Mn6O7F5 in No. 8 | r2SCAN+U | bulk modulus: 122 GPa
ErBe13 in No. 226 | DFT (r2SCAN) | bulk modulus: 115 GPa
TaBe2 in No. 227 | DFT (r2SCAN) | bulk modulus: 174 GPa
Ba2Ru3O8 in C2/m | DFT (r2SCAN) | bulk modulus: 119 GPa
Ca2ZnIn5 in I4/mmm | DFT (r2SCAN) | bulk modulus: 44 GPa
Ba4Sr3Zn in No. 123 | DFT (r2SCAN) | bulk modulus: 12 GPa
C12H12F12 in P-1 | r2SCAN+rVV10 | bulk modulus: 13 GPa
LaNi2Si2 in No. 129 | DFT (r2SCAN) | bulk modulus: 129 GPa
ZnGeTeO6 in No. 149 | DFT (r2SCAN) | bulk modulus: 154 GPa
BiS2 in C2/m | r2SCAN+rVV10 | bulk modulus: 26 GPa [experimental value: BiS2 (monoclinic high-pressure phase, C2/m): bulk modulus = 35.5 GPa (powder XRD in diamond anvil cell)]
Co3RhAl4 in No. 123 | DFT (r2SCAN) | bulk modulus: 192 GPa
Ba2Au3Ga in Pmm2 | DFT (r2SCAN) | bulk modulus: 49 GPa